## half-Heusler lithium zinc nitride
evGW0 from PBE results
evGW0 direct band gap: 1.95 eV
experiment: band gap = 1.98 eV (photoacoustic spectroscopy)

## SiN2 in Pa-3
evGW0 from r²SCAN results
evGW0 direct band gap: 8.07 eV